Formula  Symmetry  Case  Method  Remark  Result  experiment
W₃Sn₂  P4/mmm, No. 123  -  DFT-r2SCAN  -  volume 19.6 Å³/atom  -
BaTi(BO3)2  R-3c  -  r²SCAN+rVV10  -  volume 11.9 Å³/atom  BaTi(BO3)2 (R-3): volume = 11.92 Å³/atom (diffraction)
Zr2NiAs2  P63/mmc  -  DFT-r2SCAN  -  formation enthalpy -1.14 eV per atom  -
La₂Re₃O₉ (411)  Imma, No. 74  -  DFT-r2SCAN  -  surface formation energy 1.33 J/m2  -
Cr₂WSe₅  P3m1, No. 156  -  r²SCAN+rVV10  -  formation enthalpy -0.67 eV per atom  -
Li6Nb4Mn5H30  Imm2  -  DFT-r2SCAN  -  volume 6.6 Å³/atom  -
Ga2IrO5  P-1  -  DFT-r2SCAN  -  magnetic moment 0.00 μ_B/atom  -
Mo₃Mn₂C  R3, No. 146  double counting: fixed, bands: r2scan, kelvin: 600  r²SCAN+DMFT at 600 K with a fixed double counting, paramagnetic  -  energy gap from paramagnetic DMFT 0.0 eV; maximum single-axis long-lived local moment of the paramagnetic phase from DMFT 1.01 μB; maximum DMFT instantaneous local moment √⟨m_z²⟩ 2.33 μB  -
V3Si2O8  C2  -  DFT-HSE06  -  mean AM spin splitting at the HSE06 level 0.014 eV  -
Bi₂SbSe₃  P-3m1, No. 164  -  r²SCAN+D4  -  calculated density 7.20 g cm⁻³; decomposition energy (negative if stable) 5 meV per atom; total density of states (TDOS) at E_F 0.04 per eV per atom  -
tetragonal BaFe₂As₂  -  -  DFT-PBEsol  -  formation enthalpy -0.60 eV per atom  -
TiCo₂H₆  Immm, No. 71  -  DFT-r2SCAN  -  calculated density 5.17 g cm⁻³; decomposition energy (negative if stable) 133 meV per atom; atomization energy per atom 3.18 eV per atom; total density of states (TDOS) at E_F 0.10 per eV per atom  -
VMoSiO₅  C2/c, No. 15  -  r²SCAN+U  -  magnetic moment 0.00 μ_B/atom  -
PtGa₂SiS₆  P-1, No. 2  -  HSE06+D3  -  calculated band-gap energy 1.43 eV  -
ZnMn₃S₄  Pmn2₁, No. 31  -  DFT-r2SCAN  -  B_0 65 GPa  -
Si(CN)F₃  R3m, No. 160  -  r²SCAN+D4  -  volume 14.9 Å³/atom  -
Bi₃SbTe₆  P2₁/m, No. 11  -  G0W0 with spin-orbit coupling  -  calculated band-gap energy 0.61 eV  -
NaSr₂Ni₂O₆  C2/c, No. 15  -  r²SCAN+U  -  magnetic moment 0.00 μ_B/atom  -
CaYPt₂  Cmcm, No. 63  -  the RPA on formation and cohesion (on r²SCAN's orbitals)  -  energy of formation from the elements within the RPA -1.07 eV per atom; cohesive energy E_coh from ACFDT-RPA 5.31 eV per atom  -
CdGa₆GeAs₈ (311)  F-43m, No. 216  -  DFT-r2SCAN  -  surface formation energy 0.75 J/m2  -
WNi₂B₂ (20-3)  C2/m, No. 12  no spin  DFT-PBEsol  -  surface formation energy 2.82 J/m2  -
In₂₃C₄₀F₃₇  P-1, No. 2  -  r²SCAN+rVV10  -  volume 14.4 Å³/atom  -
CdMn₂UO₆  R3, No. 146  -  r²SCAN+U+rVV10  -  volume 12.9 Å³/atom  -
TcOsB₄  P-6m2, No. 187  -  DFT-r2SCAN  -  modulus of rigidity (G) 259 GPa; elastic modulus 619 GPa  -
SrZr₂O₅  P-3, No. 147  -  DFT-r2SCAN  -  magnetic moment 0.00 μ_B/atom  -
FeGa₂Sn  P-42₁m, No. 113  -  DFT-r2SCAN  the magnetic order is undecided  magnetic moment 0.29 μ_B/atom  -
MgBeMo₂N₄  R3m, No. 160  -  DFT-r2SCAN  -  formation enthalpy -0.94 eV per atom  -
Ca2Si3S  R-3m  -  DFT-r2SCAN  -  magnetic moment 0.00 μ_B/atom  -
FeCuGa  Cmcm, No. 63  -  DFT-r2SCAN  -  magnetic moment 0.00 μ_B/atom  -
Hg₂OS  P-1, No. 2  -  r²SCAN+rVV10  -  calculated density 8.32 g cm⁻³; decomposition energy (negative if stable) 38 meV per atom; atomization energy per atom 2.38 eV per atom  -
PrZrCl₇  Pc, No. 7  -  r²SCAN+rVV10  -  calculated density 3.19 g cm⁻³; decomposition energy (negative if stable) 29 meV per atom  -
Fe₃B₂  P4/mbm, No. 127  -  DFT-r2SCAN  -  volume 8.8 Å³/atom  -